First-principles data

| Formula | Space group | Method | Result | lab value |
|---|---|---|---|---|
| IrSbTe4 | P1 | r²SCAN+rVV10 | enthalpy of formation -0.18 eV/atom | - |
| Fe₇AlN₂ | No. 225 | r2SCAN | total magnetic moment per atom 1.73 Bohr magnetons per atom | - |
| TlCuMoSe2S2 | C2 | HSE06 | calculated band gap Eg 1.55 eV | - |
| CsScO₂ | No. 64 | HSE06 | total magnetic moment per atom 0.00 Bohr magnetons per atom | - |
| TlOsO₃ | No. 194 | r2SCAN | maximum on-site magnetic moment 0.91 μB; magnetization 0.00 T; lowest energy among non-FM spin configurations, referenced to FM -136 meV per magnetic atom | - |
| Li4BaAl2P4 | Immm | r2SCAN | theoretical density 2.82 g/cm3; crystal binding energy relative to isolated atoms 3.58 eV/atom | - |
| CrZr₂AsSe₄ | No. 12 | r²SCAN+rVV10 | theoretical density 5.69 g/cm3; energy relative to competing phases 63 meV/atom; crystal binding energy relative to isolated atoms 4.91 eV/atom; electronic density of states at the Fermi level N(EF) 0.02 per eV per atom | - |
| MgZnScAlS5 | Pm | optB86b-vdW | theoretical density 2.78 g/cm3; energy relative to competing phases 52 meV/atom | - |
| Y₃VPd₁₂ | No. 229 | r2SCAN | shear modulus of elasticity 62 GPa; Young's modulus 163 GPa | - |
| YNiZn₄ | No. 65 | r2SCAN | calculated band gap Eg 0.00 eV | - |
| Bi₂MnHfS₆ | No. 31 | r²SCAN+rVV10 | theoretical density 6.13 g/cm3; energy relative to competing phases 34 meV/atom; crystal binding energy relative to isolated atoms 4.33 eV/atom | - |
| CoSnO₄ | No. 2 | r²SCAN+U+rVV10 | total magnetic moment per atom 0.00 Bohr magnetons per atom | - |
| NaSbO₃ | No. 227 | a fit to the RPA's screening (on r²SCAN's bands) | range-separation parameter μ 1.32 Å⁻¹ | - |
| (010) VCr₃Mn surface | No. 65 | r2SCAN | electron work function 4.60 eV | - |
| Sc2B | R-3m | r2SCAN | theoretical density 2.75 g/cm3; energy relative to competing phases 331 meV/atom; crystal binding energy relative to isolated atoms 4.87 eV/atom | - |
| ScSnSbS5 | P63mc | r²SCAN+rVV10 | cell volume per atom 23.8 Å^3/atom | - |
| BaCaS2 | Pnma | r2SCAN | enthalpy of formation -2.37 eV/atom | - |
| (113) Rh₆BeAl₅ surface | No. 123 | r2SCAN | electron work function 4.81 eV | - |
| CaCl₂ | No. 225 | a learned potential, on a structure that the potential relaxed and DFT didn't | MLIP-relaxed volume (no DFT relaxation) 24.57 Å^3/atom; MLFF formation energy E_form of the MLFF-optimised structure without DFT re-optimisation -2.738 eV/atom; MLIP energy above competing phases (MLIP-relaxed structure, no DFT relaxation) 35 meV/atom | CaCl2 (Pnnm): volume = 28.09 Å³/atom (diffraction); CaCl2 (hydrophilite, Pnnm): formation enthalpy = -795.8 kJ/mol (298.15 K) |
| Y₂BiNiO₆ | No. 14 | r²SCAN+U+rVV10 | maximum on-site magnetic moment 1.67 μB; magnetization 0.00 T; lowest energy among non-FM spin configurations, referenced to FM -46 meV per magnetic atom | - |
| Zr₂Cr₃Bi | No. 11 | r2SCAN | maximum on-site magnetic moment 2.98 μB; magnetization 0.00 T; unsigned degree of spin polarisation at EF 0.00 %; lowest energy among non-FM spin configurations, referenced to FM -241 meV per magnetic atom | - |
| (112) TaMnAl surface | No. 74 | r2SCAN | E_surf 2.39 J/m^2 | - |
| CaCu₄Sn | No. 216 | r2SCAN | calculated band gap Eg 0.00 eV | - |
| Pd3Te | I-4 | r2SCAN | shear modulus of elasticity 12 GPa; Young's modulus 34 GPa | - |